Calculated properties

Compound; Symmetry; measured; Theory; Result
Cd4Zn6Te3SSe6; No. 6; -; N12; cell volume per atom 26.1 Å3/atom
clinopyroxene CaFeGe2O6; -; ordered moment = 4.4 μB (for Fe, 4 K, neutron powder diffraction); HSE; maximum spin magnetic moment on a single atom 3.597 μB